First-principles data

compound	symmetry	functional	E_form [eV per atom]	measured
Cu₃RbSe₂	R3̄m	r2SCAN+rVV10	-0.4	-
Li3Sc2Ni2Zn3Sb5	Imm2	r2SCAN	-0.6	-
Hf₂MgPt₂RhSb₃	P3m1	r2SCAN	-1.0	-
Sc3B5C	P-62m	r2SCAN	-0.9	-
BiCl₂DyO₂	P4mm	HSE06	-2.2	-
antiperovskite HLi₃Te	-	r2SCAN	-0.9	-
Cd₅Nd₂S₈	P2/m	r2SCAN	-1.2	-
MoO₅V	P4/nmm	HSE06	-2.2	-
GeK₆NaO₈V	P1̄	HSE06	-1.9	-
AlLaZn₁₂	Fm3̄c	LDA	-0.2	-
F₁₅Hf₂LuZn₂	R3c	PBE0	-3.6	-
HgSe₂W	P6̄m2	HSE06+D3	-0.4	-
C₆La	P6/mmm	r2SCAN	-0.1	-
CsCl-type InTe	-	r2SCAN+rVV10	-0.1	InTe (I4/mcm): formation enthalpy -71.2 kJ/mol (298.15 K, direct synthesis in a calorimetric bomb)
LiN₄Zn₅	P4̄2m	r2SCAN	0.1	-
GeF3	Pm-3m	r2SCAN	-2.2	-
Al₂GeMgN₄	Pmn2₁	r2SCAN+rVV10	-1.2	-
Al₂GaInSb₄	P4̄2m	r2SCAN+rVV10	-0.2	-
Br₂ClI₃NbTl	P1	r2SCAN+rVV10	-0.9	-
Sc₂Te₃	Fddd	HSE06	-1.4	-
OTa₂Ti₆	I4/mmm	r2SCAN	-0.6	-
CrO₄Pb	I4₁/a	r2SCAN	-1.8	CrO4Pb (P21/c): formation enthalpy -930.9 kJ/mol (298.15 K)
BiLa₂O₂	Ibam	r2SCAN+rVV10	-3.0	-
AlB₂CoO₆	R3̄	r2SCAN	-2.4	-